formula	symmetry	system	theory	remark	result	measured
rhombohedral BiFeO3	R3c	+1.5% biaxial strain in the (0001) plane	HSE06	-	calculated lowest direct bandgap 3.321 eV; largest on-site spin moment 4.116 μ_B	unstrained BiFeO3 (R3c): ordered moment = 3.75 μB (for Fe)
LaSi2TaO8	I-4m2, No. 119	-	GGA-PBE	-	ΔE_f -2.77 eV per atom	-
SrMnO3	P63/mmc, No. 194	at the lattice parameters of BaMnO3	PBEsol+U	-	largest on-site spin moment 3.074 μ_B	unstrained SrMnO3 (cubic, Pm-3m): ordered moment = 2.6 μB (for Mn, 77 K)
orthorhombic ZnSiN2	Pna21	-0.5% biaxial strain in the (001) plane	PBE+D3(BJ)+U	-	energy relative to the unstrained structure 0.798 meV per atom; mean in-plane normal stress in the tension-positive convention -2.404 GPa	-
Al2InGaS6	R3, No. 146	-	GGA-PBE	-	ΔE_f -0.74 eV per atom	-
Pt	Fm-3m	-	PET-OMat-S (machine-learned potential)	-	volume 15.6 Å³ per atom	volume = 15.08 Å³/atom (diffraction)
NbTa2ReS8	P3m1, No. 156	-	optB88-vdW	-	ΔE_f -1.10 eV per atom	-
ordered Ga0.5Al0.5N	P3m1, No. 156	ε_biax = +3% in the (0001) plane	GGA-PBEsol	-	lattice constant a 3.241 angstrom; length of lattice vector c 15.03 angstrom; density 4.543 g cm⁻³; mean nearest-neighbour (NN) spacing 1.932 angstrom; d_min(Ga–first shell) 1.964 angstrom; longest center-to-vertex distance in the Ga coordination polyhedron 1.971 angstrom	-
ordered Si0.5Ge0.5	Pmma, No. 51	ε_biax = -3% in the (010) plane	GGA-PBEsol	-	lowest zone-centre optic mode frequency (negative when imaginary) 85.86 cm^-1	-
ordered In0.75Ga0.25As	Amm2, No. 38	at 6 GPa	MACE-MPA-0 (machine-learned potential)	-	volume 25.8 Å³ per atom	-
MgO	Fm-3m, No. 225	-	GGA-PBE	-	direction-averaged optical dielectric constant 3.241	electronic permittivity = 2.95 (table mostly at 300 K)
CuGaSSe	Cc	-0.75% biaxial strain in the (001) plane	GGA-PBE	-	longest center-to-vertex distance in the S coordination polyhedron 2.344 angstrom; strain component in the direction normal to (001) 0.859 %	-
SnMgSeTe	P3m1, No. 156	-	GGA-PBE	-	m_e* 0.22 m₀	-
TaMo3S8	Pmm2	-	PBE+D3(BJ)	-	calculated band-gap energy 0.00 eV	-
ordered Sc0.5Al0.5N	P3m1, No. 156	at the lattice parameters of InAlN2	HSE06	-	calculated band-gap energy 4.05 eV	-
Co3ZnF8	P2/m, No. 10	uniaxially strained by -1.5% along [010]	GGA-PBE	-	lattice constant a 4.765 angstrom; b-axis length 3.173 angstrom; length of lattice vector c 9.533 angstrom; density 4.541 g cm⁻³; mean nearest-neighbour (NN) spacing 2.041 angstrom; d_min(F–first shell) 2.031 angstrom	-
In2O3	R-3c, No. 167	at the lattice parameters of Ti2O3	GGA-PBEsol	-	calculated band-gap energy 2.32 eV	unstrained In2O3 (bixbyite, Ia-3): band gap = 2.75 eV (indirect)
GeMoN2F4	Amm2, No. 38	-	PET-MAD-S 1.6+D3(BJ) (machine-learned potential)	-	lowest zone-centre optic mode frequency (negative when imaginary) 63.13 cm^-1	-
CsCl-type IrAl	-	-	GGA-PBE	-	volume 13.7 Å³ per atom	-
Ag2InGaS4	I-4, No. 82	uniaxial ε_[001] = -2.4%, ε_⊥ = 0	PBE+D3(BJ)	-	energy relative to the unstrained structure 2.995 meV per atom; uniaxial stress σ (positive in tension) -1.796 GPa	-
ordered Hf0.5Zr0.5O2	Cmmm, No. 65	-	SevenNet-0 (machine-learned potential)	-	energy per atom referenced to the Pban structure -15.35 meV per atom	-
TaNbW2	F-43m	at 12 GPa	GGA-PBEsol	-	lattice constant a 6.320 angstrom; density 16.88 g cm⁻³; mean nearest-neighbour (NN) spacing 2.737 angstrom; d_min(Nb–first shell) 2.737 angstrom; longest center-to-vertex distance in the Nb coordination polyhedron 2.737 angstrom; volumetric strain -4.162 %	-
AlB2N3	Cm, No. 8	ε_biax = -2.4% in the (001) plane	rev-vdW-DF2	-	lattice constant a 4.531 angstrom; b-axis length 7.750 angstrom; length of lattice vector c 3.185 angstrom; density 2.853 g cm⁻³; mean nearest-neighbour (NN) spacing 1.502 angstrom; d_min(Al–first shell) 1.819 angstrom	-
SnO2	P3221, No. 154	at the lattice parameters of TiO2	GGA-PBEsol	without LO-TO splitting	highest Γ-point phonon frequency 793 cm^-1	unstrained SnO2 (rutile, P42/mnm): highest zone-centre phonon = 779.5 cm⁻¹ (powder, 80 K, Raman spectroscopy)